Computed values

orthorhombic NiCo2Mn3Ge6 [Cmmm, no. 65] by PET-OMat-S (machine-learned potential) -> lowest ω_opt(Γ) (< 0 if imaginary) -79.18 cm⁻¹
L12 Zn3Mn by DFT (r2SCAN) (remark: not the ground state; doubtful) -> V/N 14 Å^3/atom; vs experiment: volume = 14.38 Å³/atom (diffraction)
1T-hafnium disulphide, -2% uniaxial strain parallel to [1-100] by PBE+D3(BJ) -> hole effective mass (harmonic mean over directions) 0.612 mₑ, E_strain 3.793 meV atom⁻¹, σ (uniaxial, tension positive) -2.817 GPa
MgZn7O8 [Cm], +3% uniaxial strain along [100] by PBE+D3(BJ) -> hole effective mass (harmonic mean over directions) 0.585 mₑ, E_strain 4.078 meV atom⁻¹, σ (uniaxial, tension positive) 3.813 GPa